ReSTe [No. 160], two-dimensional (2D) nanosheet, 1L nanosheet
functional: PBE+D3(BJ)
remark: doubtful
vacuum work function: 4.62 eV

zinc germanium phosphide [No. 115], neutral vacant zinc site (Va(Zn)), 32-atom supercell, elemental reference states
functional: PBE
remark: doubtful: it includes the strain energy of another functional's geometry
energy of formation: 2.37 eV

molybdenum dioxide, thin film exposing the (100) face, thickness ≈ 9 Å, Se substituted for the outermost O
functional: PBEsol
remark: doubtful
density of states within about 0.2 eV of the Fermi energy: 0.438 states/eV per atom
spin polarisation in the vicinity of the Fermi level: 0.55 %
largest atomic spin magnetic moment: 1.594 μ_B

NbZrN2 [P-6m2], (11-20) surface, 4.6 Å film
functional: PBEsol
vacuum work function: 3.71 eV

wurtzite gallium phosphide [No. 186], neutral vacant phosphorus site (Va(P)), 36-atom supercell at -1.5% equibiaxial strain parallel to (0001), P-rich growth conditions
functional: LDA
remark: doubtful: it includes the strain energy of another functional's geometry
energy of formation: 3.50 eV

Co2Pd(11-20) surface [No. 164], 3.9 Å thick film
functional: LDA
density of states within about 0.2 eV of the Fermi energy: 1.298 states/eV per atom
spin polarisation in the vicinity of the Fermi level: -71.72 %
largest atomic spin magnetic moment: 1.963 μ_B

germanium diselenide, thin film exposing the (110) face, ~7 Å thick
functional: RPBE+D3
remark: doubtful
DOS at the Fermi level: 0.353 states/eV per atom

FeB-type hafnium monosilicide
functional: PET-OMat-S (machine-learned potential)
mean atomic volume: 17.2 Å3/atom
observed: volume = 16.97 Å³/atom (diffraction)